Computed values

LDA gives Cs2IBr in Fm-3m (+1.6% biaxial strain in the (001) plane) a strain-induced change in total energy of 2.040 meV atom⁻¹ and a mean biaxial stress (tension positive) of 0.544 GPa. PBEsol gives ordered Hg0.5Zn0.5S in P3m1 (at the lattice parameters of HgZnSe2) (remark: without LO-TO splitting) a maximum zone-center phonon frequency (no LO-TO splitting) of 259 cm^-1. PBE+U gives Cs4F12Mn3Ni in R-3m a maximum site-projected spin moment of 4.670 Bohr magnetons. PBEsol predicts that ordered Mg0.5Hg0.5S in P-4m2 ((001) biaxial strain, ε = -3.6%) has a lowest optical-branch frequency at the BZ center (negative for an imaginary mode) of 41.86 cm^-1. Tersoff (force field) predicts that ordered Si0.5Ge0.5 in P-6m2 ((10-10) biaxial strain, ε = -1.5%) has a volume of 20.8 Å^3/atom. HSE06 predicts that BiSbTe3 in C2/m has a calculated smallest valence-to-conduction band gap at the same k-point of 0.289 eV. r²SCAN predicts that Pb3ZrSn2O9 in Cmmm (on the lattice of Pb3ZrTi2O9) (remark: doubtful) has an average electron effective mass of 0.30 m0. PBE predicts that Mn10PrSi2 in P4/nmm has a volume of 13.1 Å^3/atom. HSE06@PBE gives C8HfSi7 in P3m1 a calculated smallest valence-to-conduction band gap at the same k-point of 2.223 eV. PBEsol predicts that LiAuF6 in R-3 (-0.8% biaxial strain in the (0001) plane) (remark: without LO-TO splitting) has a maximum zone-center phonon frequency (no LO-TO splitting) of 617 cm^-1. PET-OMat-S (machine-learned potential) gives NiAg in P-6m2 a C44 of 38.61 GPa. PBE+D3(BJ) gives AsFMo in R3m (+1.5% [1-100] uniaxial strain) a strain-induced change in total energy of 1.823 meV atom⁻¹ and a stress along the uniaxial loading direction (positive for tension) of 2.621 GPa. PW91 gives PtTl4 in Im-3m (under 2 GPa pressure) an electronic DOS in a window of about ±0.2 eV centered on the Fermi energy of 0.576 states/eV per atom. MACE-MPA-0 (machine-learned potential) predicts that Ba2O6SbTa in P4/mmm has a lowest optical-branch frequency at the BZ center (negative for an imaginary mode) of -150.0 cm^-1. PBE predicts that Ge3Sn4 in C2/m has an a of 13.45 Å, a unit-cell edge length b of 4.368 Å, a c of 6.738 Å, a ρ_calc of 6.464 g/cm3, an avg. NN distance r_NN of 2.925 Å and a lattice parameter β (conventional cell) of 115.9 deg. SCAN gives HLiNbO6Ta in R3 an orientationally averaged effective hole mass (harmonic average) of 1.676 m0. PET-OMAD-S+D3(BJ) (machine-learned potential) gives trigonal Te in P3221 (-0.8% uniaxial strain along [11-20]) (remark: doubtful; without LO-TO splitting) a maximum zone-center phonon frequency (no LO-TO splitting) of 107 cm^-1. Measurements on unstrained Te (P3221) find a highest zone-centre phonon of 142 cm⁻¹ (Raman). GFN1-xTB (tight binding) gives C5Ge3 in Cm a volume of 13.5 Å^3/atom. PBE gives MoSi8Ti2Zr in C222 a first-shell Zr bond distance (max.) of 2.858 Å. rev-vdW-DF2 predicts that Nb4S3Se3Te2 in P3m1 has a ΔH_f of -0.86 eV per atom. PBEsol gives ordered Ge1.5Sn1.5N4 in C2 an average distance from the Sn site to its 4 nearest neighbors of 2.042 Å. PBE predicts that InN4Sc2Y in R3m ((0001) biaxial strain, ε = +1.5%) has an average electron effective mass of 0.44 m0. r²SCAN predicts that tungsten mononitride in P6_3/mmc has a volume of 10.2 Å^3/atom. When WN (P-6m2) is measured, the volume is 10.23 Å³/atom (diffraction). PBE gives Co5Fe2Ni in P4/mmm (remark: doubtful: it includes the strain energy of another functional's geometry) a ΔH_f of 0.05 eV per atom. PET-MAD-S 1.6 (machine-learned potential) predicts that Al6NbW2 in C222 has a ΔH_f of -0.10 eV per atom. PBE predicts that InLi2Pb in Cmcm has a volume of 21.4 Å^3/atom. MS2 gives ordered W0.5Mo0.5O2 in P-6m2 ((0001) biaxial strain, ε = -3%) an orientationally averaged effective hole mass (harmonic average) of 0.565 m0. PW91 gives Ba2LaTaO6 in C2/m (+2% biaxial strain in the (001) plane, other dimensions held) a strain-induced change in total energy of 10.19 meV atom⁻¹ and a mean biaxial stress (tension positive) of 4.777 GPa. LDA predicts that ordered Cd0.5Hg0.5Te in P3m1 has a bulk modulus of 45 GPa. PBEsol predicts that AgBiK2 in Cmcm (+1.5% [100] uniaxial strain) has an average electron effective mass of 0.16 m0. PBE gives GeSc2Se2Te2 in Imm2 ([001] axis strained by -3.6%, remaining dimensions unchanged) an avg. NN distance r_NN of 2.684 Å, a shortest Se–neighbor distance in the first coordination shell of 2.571 Å and a first-shell Se bond distance (max.) of 2.896 Å. r²SCAN predicts that beta-quartz germanium oxide has a volume of 16.3 Å^3/atom. In the lab, GeO2 (P42/mnm) shows a volume of 9.23 Å³/atom (diffraction).